Computed values

HfCr₃C₂N₂ [C2/m]
functional: GGA-PBEsol
volume: 9.1 Å³ per atom

Y₃RhPd₂Ga₃ [P6̄2m]
functional: GGA-PBEsol
volume: 18.9 Å³ per atom

Fe₃As₂O₈ [P1̄]
functional: MACE-MPA-0 (machine-learned potential)
volume: 13.3 Å³ per atom

Mg₂LaInSi [I4mm]
functional: r²SCAN
volume: 23.9 Å³ per atom

Ag2CuAu9 [C2/m]
functional: HSE
volume: 17.2 Å³ per atom

Zn₂GeSnAs₄ [I4̄2m]
functional: MACE-MPA-0 (machine-learned potential)
volume: 24.8 Å³ per atom

Sr₂AuAsO₆ [C2/m], (010) plane strained biaxially by -1.5%
functional: MACE-MPA-0 (machine-learned potential)
volume: 13.6 Å³ per atom

CdCN2 [R-3m], -2.4% biaxial strain in the (0001) plane
functional: GGA-PBEsol
volume: 12.7 Å³ per atom
experiment: unstrained CdCN2 (R-3m): volume 13.10 Å³/atom (diffraction)